Simulation summary

At the revTPSS level, Si7Ge2Sn5 in R3m (remark: doubtful: it includes the strain energy of another functional's geometry) shows a ΔH_f of 0.14 eV per atom.
According to HSEsol, Zn3CdHgSeTe4 in Pm (+3% uniaxial strain along [010], other dimensions held) has a calculated E_g^dir of 0.630 eV.
At the DFT (r2SCAN) level, 1T-NiTe2 shows a density of states within about 0.2 eV of the Fermi energy of 0.506 states/eV per atom and a mean Fermi speed of 5.723 10⁵ m/s.
According to DFT (PBEsol), AgRu in P4/mmm has an average volume per atom of 14.9 A^3/atom.
According to hybrid DFT (HSE06), Y3Cu4Al2 in C2/m has an average volume per atom of 19.5 A^3/atom.
At the DFT (r2SCAN) level, EuMg5 in P6/mmm shows a ΔH_f of -0.06 eV per atom.
At the DFT (PBEsol) level, Mo2WN in P63/mmc shows a density of 12.51 g/cm3, an average nearest-neighbor distance ⟨d_NN⟩ of 2.292 angstrom, an a of 2.845 angstrom, a c of 14.77 angstrom and an average distance from the W site to its 12 nearest neighbors of 2.864 angstrom.
According to HSEsol, CaVSe3 in Pnma has a density of states within about 0.4 eV of the Fermi energy of 0.191 states/eV per atom, a spin polarization ratio near the Fermi energy of 53.16 % and a maximum site-projected spin moment of 1.751 μ_B.
According to hybrid DFT (HSE06), CaTiP2O8 in C2/m has a lowest photon energy hν with α ≥ 10 μm⁻¹ of 4.743 eV, a R(589 nm) of 8.574 %, a refractive index at 589 nm of 1.828, a k (589 nm) of 0.000, a refractive index at 193 nm of 1.772 and a k (193 nm) of 0.252.
According to DFT (PBEsol), RaAg2SiS4 in I222 (in the unit cell of RaAg2SiSe4) has a harmonic average of the effective mass of holes over crystal directions of 0.490 m0.
According to hybrid DFT (HSE06), W2MoVTe8 in P3m1 (-1.5% biaxial strain parallel to (0001)) has a calculated band gap E_g of 0.63 eV.
At the SCAN+rVV10 level, NiCuAl4 in P3m1 (-3% equibiaxial strain in (10-10), other strain components zero) shows a density of states within about 0.2 eV of the Fermi energy of 0.296 states/eV per atom.
According to DFT (PBEsol), ordered CuGa2S3I0.5Br0.5 in P1 has an average electron effective mass of 0.20 m0.
At the optB88-vdW level, ordered Ca0.5Ba0.5TiO3 in P4mm (remark: doubtful) shows an average electron effective mass of 0.61 m0.
According to DFT (r2SCAN), Y2Co6Al3B in P-6m2 (-3% [0001] uniaxial strain, lateral dimensions fixed) has a density of states within about 0.4 eV of the Fermi energy of 0.670 states/eV per atom and a maximum site-projected spin moment of 0.736 μ_B.
According to SCAN, CaHgGe in P6_3mc (remark: doubtful: it includes the strain energy of another functional's geometry) has a total energy with respect to the P63/mmc structure of -33.31 meV atom⁻¹.
At the PET-MAD-S 1.6 (machine-learned potential) level, Ti6NbAl5 in P2/m (under 4 GPa) shows an average volume per atom of 15.9 A^3/atom.
At the r²SCAN+D3(BJ)-ATM level, C2N4O4S3 in C2/c shows an average electron effective mass of 3.08 m0.
According to DFT (r2SCAN), YNi2 in Fd-3m has a density of 7.588 g/cm3, an average nearest-neighbor distance ⟨d_NN⟩ of 2.663 angstrom, an a of 7.121 angstrom and an average distance from the Y site to its 16 nearest neighbors of 2.985 angstrom. As measured, YNi2 (Fd-3m) has a = 7.17 Å (diffraction).
According to DFT (r2SCAN), ordered Sr0.5Ca0.5Se2 in Imma (remark: doubtful: it includes the strain energy of another functional's geometry) has a ΔH_f of -1.43 eV per atom.
According to PET-MAD-S 1.6 (machine-learned potential), Cu2Cd2SSe3 in Cmmm has a ΔH_f of -0.24 eV per atom.
At the TPSS level, VW2 in I4/mmm (remark: doubtful: it includes the strain energy of another functional's geometry) shows a ΔH_f of -0.09 eV per atom.
According to hybrid DFT (HSE06), wurtzite MgTe (-3% strain applied along the [11-20] axis) has a calculated band gap E_g of 3.21 eV. As measured, unstrained MgTe (β, wurtzite, P63mc) has a band gap of 3.49 eV (direct).
At the DFT (r2SCAN) level, SnHg4SeTe4 in Imm2 shows a density of 6.949 g/cm3, an average nearest-neighbor distance ⟨d_NN⟩ of 2.809 angstrom, an a of 4.678 angstrom, a lattice parameter b of 23.23 angstrom, a c of 6.641 angstrom and an average distance from the Sn site to its 4 nearest neighbors of 2.990 angstrom.
At the rSCAN level, 1T-ZrTe2 (-0.8% strain applied along the [1-100] axis) shows a density of states within about 0.2 eV of the Fermi energy of 0.244 states/eV per atom and a mean Fermi speed of 4.140 10⁵ m/s.
At the DFT (r2SCAN) level, Sr3NiN2O in P4/mmm (remark: not the ground state) shows a maximum site-projected spin moment of 1.066 μ_B.
At the AM05 level, Nb2MoO8 in Cmm2 (under 7.5 GPa) shows a calculated E_g^dir of 1.782 eV.
At the DFT (r2SCAN) level, alpha-cristobalite GeO2 shows an average electron effective mass of 0.44 m0.
According to DFT (PBEsol), ZnN6 in C2 (at 6 GPa) has an average volume per atom of 11.2 A^3/atom.
At the mBEEF level, Mn2CoGe in F-43m (remark: doubtful: the run may have ended in a false, metastable or unconverged electronic or spin state) shows a density of states within about 0.2 eV of the Fermi energy of 0.437 states/eV per atom, a mean Fermi speed of 4.250 10⁵ m/s, a spin polarization ratio near the Fermi energy of -13.59 % and a maximum site-projected spin moment of 3.801 μ_B.
At the DFT (PBEsol) level, Ti2AlC MAX phase in P63/mmc (-1% uniaxial strain along [0001]) shows an average volume per atom of 13.5 A^3/atom.
According to hybrid DFT (HSE06), Na2TeCl4Br2 in I4/mmm has a calculated E_g^dir of 3.225 eV.